{"compound": "AlNbO4", "space_group": "P2/c", "system": "+1% biaxial strain in the (100) plane", "method": "PET-MAD-S 1.6+D3(BJ) (machine-learned potential)", "E_strained − E_unstrained [meV atom⁻¹]": 1.843, "average in-plane stress (tensile positive) [GPa]": 3.035}
{"compound": "CsBrF2", "space_group": "P63/mmc", "method": "rMGGAC", "remark": "doubtful", "harmonic mean of the directional hole effective masses [m0]": 3.784}
{"compound": "Al2RuW", "space_group": "Ama2", "system": "using the WRuIr2 cell parameters", "method": "r²SCAN", "avg. NN distance rNN [Å]": 2.590, "mean distance between the aluminum site and the 12 closest atoms [Å]": 2.719}
{"compound": "InAu2Sr", "space_group": "R-3m", "method": "HSE", "remark": "without LO-TO splitting", "top zone-centre optical mode [1/cm]": 147}
{"compound": "orthorhombic NaBF4", "system": "P = 3 GPa", "method": "r²SCAN", "lowest optical-branch frequency at the BZ center (negative for an imaginary mode) [1/cm]": 34.38}
{"compound": "Ag2PdNiO4", "space_group": "P2/m", "system": "ε_biax = +2% in the (001) plane", "method": "GGA-PBEsol", "E_strained − E_unstrained [meV atom⁻¹]": 5.342, "average in-plane stress (tensile positive) [GPa]": 3.419}
{"compound": "AgNCO", "space_group": "Cmcm", "system": "ε_biax = -1% in the (100) plane", "method": "GLLB-SC", "calculated E_gap [eV]": 3.6, "measured": "unstrained AgNCO (Cmcm): optical gap 4.0 eV (optical)"}
{"compound": "L12 PbPt3", "space_group": "Pm-3m", "method": "r²SCAN", "lowest optical-branch frequency at the BZ center (negative for an imaginary mode) [1/cm]": 79.39}